When lithium cesium sulfate (space group P4/nbm, tetragonal) is calculated with DFT-HSE06, the theoretical smallest direct gap is 7.02 eV. When VOIBr₆ (space group P1̄, triclinic) is calculated with DFT-HSE06, the theoretical smallest direct gap is 2.08 eV. We ran DFT-HSE06 on AlRuO₄ (space group P2₁/c, monoclinic) and found that its theoretical smallest direct gap is 1.84 eV. When magnesium cyanamide (space group I4̄2d, tetragonal) is calculated with r2SCANh, the theoretical smallest direct gap is 5.09 eV, the theoretical density is 3.54 g/cm3 and the energy relative to the most stable decomposition products is 560 meV atom⁻¹. When CuMnF4 (space group P-1) is calculated with r2SCAN+U, the theoretical smallest direct gap is 1.24 eV. When Na₂AuAs (space group Cmcm, orthorhombic) is calculated with DFT-HSE06, the theoretical smallest direct gap is 0.81 eV. When Li₂TlCuCl₄ (space group I4̄2m, tetragonal) is calculated with DFT-r2SCAN, the theoretical smallest direct gap is 2.90 eV. We ran DFT-HSE06 on lithium cuprate (space group Immm, orthorhombic) and found that its theoretical smallest direct gap is 3.96 eV and its theoretical density is 3.74 g/cm3. As measured, it has a density of 3.68 g/cm³ (single crystal, X-ray diffraction). We ran DFT-r2SCAN on titania (space group C2, monoclinic) and found that its theoretical smallest direct gap is 3.22 eV. When TiO2 (anatase, I41/amd) is measured, the smallest direct gap is 3.5 eV. When BeB₂S₄ (space group Pc, monoclinic) is calculated with HSEsol, the theoretical smallest direct gap is 3.72 eV, the theoretical density is 2.72 g/cm3 and the energy relative to the most stable decomposition products is 8 meV atom⁻¹. When TlInCl₂ (space group P2₁, monoclinic) is calculated with DFT-HSE06, the theoretical smallest direct gap is 2.58 eV. When RbCu₂VS₄ (space group Ama2, orthorhombic) is calculated with DFT-HSE06, the theoretical smallest direct gap is 2.23 eV. As measured, RbCu2VS4 (Ama2) has a band gap of 1.45 eV (optical measurement). We ran DFT-r2SCAN on YHfTaO₆ (space group C2/c, monoclinic) and found that its theoretical smallest direct gap is 4.03 eV. We ran r2SCAN0 on rubidium chlorate (space group R3m, rhombohedral) and found that its theoretical smallest direct gap is 8.15 eV, its theoretical density is 3.28 g/cm3 and its energy relative to the most stable decomposition products is 159 meV atom⁻¹. Experimentally, it has a density of 3.19 g/cm³ (298 K). We ran DFT-HSE06 on PtI4 (space group I41/a) and found that its theoretical smallest direct gap is 1.37 eV. When metaboric acid (space group Cc, monoclinic) is calculated with DFT-r2SCAN, the theoretical smallest direct gap is 8.06 eV. We ran DFT-r2SCAN on NaYTc₂O₆ (space group R3, rhombohedral) and found that its theoretical smallest direct gap is 2.08 eV. We ran DFT-HSE06 on ThClF₃ (space group R3̄m, rhombohedral) and found that its theoretical smallest direct gap is 5.82 eV, its theoretical density is 6.02 g/cm3 and its energy relative to the most stable decomposition products is 102 meV atom⁻¹. We ran DFT-HSE06 on LuBiWO6 (space group Cc) and found that its theoretical smallest direct gap is 4.03 eV, its theoretical density is 9.24 g/cm3 and its energy relative to the most stable decomposition products is 21 meV atom⁻¹. When mercuric sulfate (space group C2/c, monoclinic) is calculated with r2SCANh, the theoretical smallest direct gap is 3.74 eV, the theoretical density is 6.09 g/cm3 and the energy relative to the most stable decomposition products is 31 meV atom⁻¹. As measured, HgSO4 (rhombic, Pmn21) has a density of 6.47 g/cm³ (293 K). We ran DFT-HSE06 on RbScCr₂O₈ (space group C2/m, monoclinic) and found that its theoretical smallest direct gap is 3.83 eV. When sodium hexafluoroiridate(IV) (space group P3̄1m, trigonal) is calculated with DFT-r2SCAN, the theoretical smallest direct gap is 0.59 eV. When lithium sodium carbonate (space group P6̄, hexagonal) is calculated with DFT-HSE06, the theoretical smallest direct gap is 6.62 eV. We ran DFT-PBE on Cu₂CrCl₅ (space group Cm, monoclinic) and found that its theoretical smallest direct gap is 0.34 eV. When Li₂ThP₂ (space group P3̄m1, trigonal) is calculated with DFT-HSE06, the theoretical smallest direct gap is 1.95 eV. When NaLiSiN2 (space group Ima2) is calculated with DFT-HSE06, the theoretical smallest direct gap is 4.58 eV and the theoretical density is 2.24 g/cm3. When Pb₃Ta₄O₁₃ (space group R3m, rhombohedral) is calculated with DFT-HSE06, the theoretical smallest direct gap is 4.16 eV. We ran DFT-HSE06 on cubic double perovskite Ba₂ScTaO₆ and found that its theoretical smallest direct gap is 4.70 eV, its theoretical density is 7.13 g/cm3 and its energy relative to the most stable decomposition products is -88 meV atom⁻¹. In the lab, Ba2ScTaO6 (Fm-3m) shows a band gap of 4.66 eV (powder, diffuse reflectance). We ran DFT-HSE06 on Mg₄Ni₂SiO₈ (space group I4/mmm, tetragonal) and found that its theoretical smallest direct gap is 5.17 eV and its theoretical density is 4.33 g/cm3. When Li₄CuCl₅ (space group P2/c, monoclinic) is calculated with DFT-r2SCAN, the theoretical smallest direct gap is 3.68 eV. When KMnGaF₇ (space group Imma, orthorhombic) is calculated with r2SCAN+U, the theoretical smallest direct gap is 2.50 eV. We ran r2SCAN+U on ZnFeO₂ (space group C2/m, monoclinic) and found that its theoretical smallest direct gap is 1.90 eV.